DFT results

| Formula | Symmetry | Case | Theory | Remark | Result | experimental value |
|---|---|---|---|---|---|---|
| MgZnSi2Sb3P | P1 | -0.8% uniaxial strain along [001] | PET-MAD-S 1.6+D3(BJ) (machine-learned potential) | - | min. optical phonon freq. at Γ (imag. as negative) 59.60 cm-1 | - |
| 3R-Lu₂CCl₂ | - | under 1.5 GPa | rVV10 | - | min. optical phonon freq. at Γ (imag. as negative) 90.14 cm-1 | - |
| LaPdIn₂Si | Imm2, #44 | - | PET-OMat-S (machine-learned potential) | - | E_form -0.54 eV atom⁻¹ | - |
| TiW₂MoSi₈ | Cmmm, #65 | - | HISS | - | density of states N(E) averaged over approximately EF ± 0.4 eV 0.174 states/eV per atom | - |
| ZnHgTi2O6 | R3 | - | DFT-r2SCAN | doubtful: the cell and its end members may not have kept one structure | mixing energy relative to ZnTiO₃ and HgTiO₃ in the R-3 structure 17.08 meV/atom | - |
| Zr₂Ti₃WC₆ | P4/mmm, #123 | - | PET-MAD-S 1.6 (machine-learned potential) | - | c44 142.7 GPa; isotropic Poisson ratio (VRH) 0.220; isotropic aggregate VP 8.001 km s⁻¹; vt (polycrystal) 4.795 km s⁻¹; Debye temperature from elastic constants 704.9 K | - |
| TaFe₂Al | Fm-3m, #225 | same cell size and shape as VFe₂Al | rSCAN | - | highest spin magnetic moment among all atomic sites 0.000 μ_B | - |
| carbon disulphide | R-3c, #167 | under 8 GPa | B3PW91 | - | calculated E_gap 2.84 eV | - |
| Hf2Ge | I4/mcm | -0.5% uniaxial strain along [110] | DFT-r2SCAN | - | a-axis length 6.595 Å; unit-cell edge length c 5.281 Å; ρ 12.42 g/cm^3; mean nearest-neighbour distance 2.762 Å; minimum first-shell distance around Hf 2.818 Å; maximum first-shell bond length around hafnium 3.539 Å | unstrained Hf2Ge (I4/mcm): a = 6.596, c = 5.291 Å (polycrystal, X-ray powder diffraction) |
| La₃YO₈ | Cm, #8 | - | DFT-PBEsol | - | isotropic aggregate VP 5.417 km s⁻¹; vt (polycrystal) 2.929 km s⁻¹; Debye temperature from elastic constants 400.0 K | - |
| Sn₂TiS₃Se₃ | R3, #146 | - | r2SCAN+rVV10 | - | min. optical phonon freq. at Γ (imag. as negative) 61.01 cm-1 | - |
| Sr₂Sc₂InGa | Imma, #74 | - | HSEsol | - | calculated E_gap 0.17 eV | - |